Task: estimate the PBEsol result for Zr2InN (P63/mmc).
Answer: ΔE_f -1.22 eV/atom

Task: estimate the r²SCAN result for Gd2BeSi3 (Fmmm).
Answer: ΔE_f -0.70 eV/atom

Task: estimate the r²SCAN result for ZnAl2S4 (I-4).
Answer: ΔE_f -1.20 eV/atom

Q: What does r2SCAN+rVV10 give for La3Pd4 (R-3)?
A: The ΔE_f is -0.84 eV/atom.

Task: estimate the r²SCAN result for Nb4Au (Fmmm).
Answer: ΔE_f -0.08 eV/atom

Q: What does r²SCAN give for Pu5AsS4 (I4/m)?
A: The ΔE_f is -2.04 eV/atom.

Task: estimate the r2SCAN+rVV10 result for In3Te2S2 (C2/m).
Answer: ΔE_f -0.52 eV/atom

Task: estimate the r²SCAN result for Ba2O(SO4) (C2/m).
Answer: ΔE_f -2.50 eV/atom

Q: What does r2SCAN+rVV10 give for Ba2Ni2Ga (P-3m1)?
A: The ΔE_f is -0.24 eV/atom.

Task: estimate the r²SCAN result for ScHf2N3 (P-3m1).
Answer: ΔE_f -2.04 eV/atom

Measurements on Pt3Ga (Pm-3m) find a formation enthalpy of -165 kJ/mol (powder, direct synthesis calorimetry at 1373 K).
Q: What does r²SCAN give for Pt3Ga (P4/mbm)?
A: The ΔE_f is -0.48 eV/atom.

Q: What does r2SCAN+rVV10 give for ordered Hg0.25Zn0.75S (Pmn21)?
A: The ΔE_f is -0.78 eV/atom.

Q: What does r²SCAN give for Co3Al (Fm-3m)?
A: The ΔE_f is -0.23 eV/atom.

Task: estimate the r²SCAN result for Ba8IrO2 (C2/m).
Answer: ΔE_f -1.09 eV/atom

Q: What does r2SCAN+rVV10 give for Pb2GeO4 (P42/mbc)?
A: The ΔE_f is -1.54 eV/atom.

Q: What does r2SCAN+rVV10 give for Nb2Pd (Fmmm)?
A: The ΔE_f is -0.25 eV/atom.